According to r²SCAN, LaPt<sub>2</sub>B (space group P6<sub>2</sub>22, hexagonal) has a V/N of 17.8 Å³ per atom. In the lab, it shows a volume of 17.38 Å³/atom (diffraction). At the LDA level, ordered Ba<sub>0.5</sub>Ca<sub>0.5</sub>N<sub>2</sub> (112) (space group C2/m, monoclinic) shows an E<sub>surf</sub> of 0.69 J m-2. According to r²SCAN+rVV10, γ-manganese sulfide (0001) (remark: may be polar) has an E<sub>surf</sub> of 1.06 J m-2. At the r²SCAN+rVV10 level, ordered GeTe<sub>0.75</sub>S<sub>0.25</sub> (space group R3m, rhombohedral) shows a B<sub>0</sub> of 39 GPa. According to r²SCAN+U, Cr<sub>3</sub>TiO<sub>6</sub> (space group P1, triclinic) has a magnetic moment of 0.20 μB/atom. According to the Bethe-Salpeter equation (on r²SCAN's bands), In<sub>4</sub>Ge(PF<sub>6</sub>)<sub>4</sub>Cl<sub>2</sub> (space group C2, monoclinic) (gap: G0W0) has a lowest singlet exciton binding energy from the Bethe–Salpeter equation of 2.172 eV, an energy of the first bright exciton relative to the lowest singlet exciton of 550 meV, an energy spacing from the lowest singlet exciton (S<sub>1</sub>) to the first nondark one of 0.000 meV, a total oscillator strength of the first bright excitonic transition of 0.14 per nm³, a first bright exciton's oscillator strength in its most strongly absorbed polarisation of 0.4 per nm³ and an E(S<sub>1</sub>) − E(T<sub>1</sub>) of 1154.3 meV. At the a fit to the RPA's screening (on r²SCAN's bands) level, HfSnO<sub>4</sub> (space group Pmmm, orthorhombic) shows an inverse screening length of 1.44 Å⁻¹. At the Boltzmann equation in PET-MAD, on a structure that the potential relaxed and DFT didn't level, HgAl<sub>2</sub>GeAs<sub>4</sub> (space group I-4, tetragonal) (temperature: 300, grain: 50) shows an off-diagonal share of the lattice thermal conductivity at 300 K in an MLIP-based BTE calculation of 0.87 %, a Γ<sub>4ph</sub>/Γ<sub>total</sub> of heat-carrying modes (300 K, BTE, ML potential) of 15.1 %, a MLIP-BTE mean free path Λ<sub>50</sub> at 50% thermal conductivity accumulation at 300 K of 154.6 nm, a lattice thermal conductivity κ<sub>a</sub> at 300 K (Boltzmann transport, ML potential) of 8.03 W/(m K), a lattice thermal conductivity along the b axis at 300 K from the Boltzmann transport equation with a machine-learning potential of 8.03 W/(m K) and a c-axis lattice thermal conductivity at 300 K from the Boltzmann transport equation with a machine-learned potential of 6.57 W/(m K). At the strained cells' stresses (r²SCAN+rVV10) level, NiAs-type magnesium telluride (space group P6<sub>3</sub>/mmc, hexagonal) shows an input longitudinal modulus for the AMSET calculation of 86 GPa. According to HSE06, CaMg(O<sub>2</sub>)<sub>2</sub> (space group P2<sub>1</sub>/c, monoclinic) has a calculated electronic band gap of 5.76 eV. According to r²SCAN+U, the (110) surface of Cs2Ni2W3O12 (space group P213) (remark: perhaps lowered by a distortion) has an E<sub>surf</sub> of 0.47 J m-2. According to r²SCAN's bands fitted to HSE06's (with spin-orbit coupling), Li<sub>5</sub>SrMgBi<sub>3</sub> (space group R3m, rhombohedral) (temperature: 600, bands: hse06, carriers: electrons, doping: 19) has an E<sub>g</sub> used (HSE06+SOC) of 0.32 eV. According to r²SCAN+U, ZrWO<sub>5</sub> (space group Pmmn, orthorhombic) has a calculated electronic band gap of 2.74 eV. According to HSE06, lead titanate (PbTiO<sub>3</sub>) (space group Cmcm, orthorhombic) has a ΔE<sub>f</sub> of -2.34 eV per atom. In experiments on PbTiO3 (P4mm), the formation enthalpy is -2.4765 eV/atom (298 K). According to r²SCAN+U, Mg<sub>4</sub>NiO<sub>5</sub> (space group R-3m, rhombohedral) (remark: the magnetic order is undecided) has a max. atomic moment of 1.67 μ_B, a saturation magnetic polarisation J<sub>s</sub> of 0.08 T and a lowest energy among non-FM spin configurations, referenced to FM of -53.2 meV per magnetic atom. At the HSE06 level, CuGe<sub>2</sub>P<sub>3</sub> (space group Cc, monoclinic) shows a calculated electronic band gap of 0.64 eV. In experiments on CuGe2P3 (phase not stated), the band gap is 0.9 eV (298 K).